[PBEsol] purple plague (AuAl2), +1% [111] uniaxial strain: volume = 18 Å³/atom; vs experiment: unstrained AuAl2 (Fm-3m): volume = 18.00 Å³/atom (diffraction)
[rev-vdW-DF2] Pb2BiNbO6 [Pmm2], at 4 GPa: volume = 16 Å³/atom
[Stillinger-Weber (force field)] Cd3SSeTe [Imm2]: volume = 29 Å³/atom
[PBEsol] TiMoN2 [P-3m1]: volume = 10 Å³/atom
[PBEsol] wurtzite BeO [P63mc]: volume = 7 Å³/atom; vs experiment: volume = 6.90 Å³/atom (diffraction)
[MACE-MPA-0 (machine-learned potential)] α-cristobalite SiO2: volume = 16 Å³/atom; vs experiment: volume = 14.40 Å³/atom (338 K, diffraction)
[r2SCAN+rVV10] Sn2Ge2SeTe3 [Pm], +1% biaxial strain in the (001) plane: volume = 30 Å³/atom
[r2SCAN+D4] Cd2Mg2S3Te [Pmmm], at 4 GPa: volume = 20 Å³/atom
[PBEsol] Nb4P2O [P-6m2], at 2 GPa: volume = 15 Å³/atom
[PET-MAD-S 1.6 (machine-learned potential)] Ag4CuAl5 [P-6m2], -0.75% [0001] uniaxial strain: volume = 16 Å³/atom
[AM05] RePtSb [F-43m]: volume = 19 Å³/atom
[PBEsol] SrVSb2 [I4/mmm], under biaxial strain of -0.5% in the (110) plane: volume = 26 Å³/atom